First-principles data

| crystal | symmetry | system | theory | remark | result | measured |
|---|---|---|---|---|---|---|
| Al₇N₂P₄As | R3m | - | r²SCAN | without LO-TO splitting | top zone-centre optical mode 737 cm-1 | - |
| Hf₃Sn₂S₅Se₅ | P3m1 | - | rVV10 | - | Voigt–Reuss–Hill shear modulus 21.35 GPa; Hill Young's modulus E_H 53.57 GPa; C11 116.8 GPa; C12 27.66 GPa; C13 12.41 GPa | - |
| Sn2TiSe6 | C2/m | - | r²SCAN+D3(BJ) | - | D_calc 5.525 g/cm³; nearest-neighbor distance averaged over all atoms 2.633 Å; unit-cell parameter a 16.58 Å; unit cell dimension b 3.736 Å; unit-cell edge length c 7.584 Å; interaxial angle β in the conventional cell 103.8 ° | - |
| In₂SeBr₆ | I4/m | - | AFQMC | - | cohesive energy 2.264 eV/atom | - |
| chalcopyrite CuGaSe₂ | - | - | r²SCAN | - | bulk modulus B_0 70 GPa | bulk modulus 71 GPa (chalcopyrite) |
| CaAg₂Au₃ | R3m | - | HSE | - | formation enthalpy -0.4 eV/atom | - |
| Ta₃NbNi₂ | Amm2 | - | MACE-MPA-0 (machine-learned potential) | - | V/N 16 A^3/atom | - |
| NbTaAl₂ | Cmmm | - | BEEF-vdW | - | V/N 17 A^3/atom | - |
| AlN | F-43m | - | DSH | - | calculated E_g (direct) 6.232 eV | AlN (F-43m): smallest direct gap 5.93 eV (film, spectroscopic ellipsometry) |
| P₂O₃ | R3m | - | HSE06+D3 | - | V/N 17 A^3/atom | P2O3 (P21/m): volume 16.60 Å³/atom (diffraction) |
| zincblende SrO | - | - | AFQMC | - | V/N 22 A^3/atom | SrO (Fm-3m): volume 17.18 Å³/atom (diffraction) |
| Pb2Sn2S3Se | Pm | - | PET-OMat-S (machine-learned potential) | - | V/N 27 A^3/atom | - |
| Cs₂Y₂MgCdSe₆ | Amm2 | - | r²SCAN | - | static dielectric constant κ 11 | - |
| Mg₃BN₃ | P4/mmm | +1% (001) biaxial strain | HSE | - | calculated E_g (direct) 1.400 eV | - |
| MgCu₄Zn | F4̄3m | - | GGA-PBEsol | - | V/N 13 A^3/atom | - |
| InAlPAs | Pmm2 | - | GFN1-xTB (tight binding) | without LO-TO splitting | top zone-centre optical mode 396 cm-1 | - |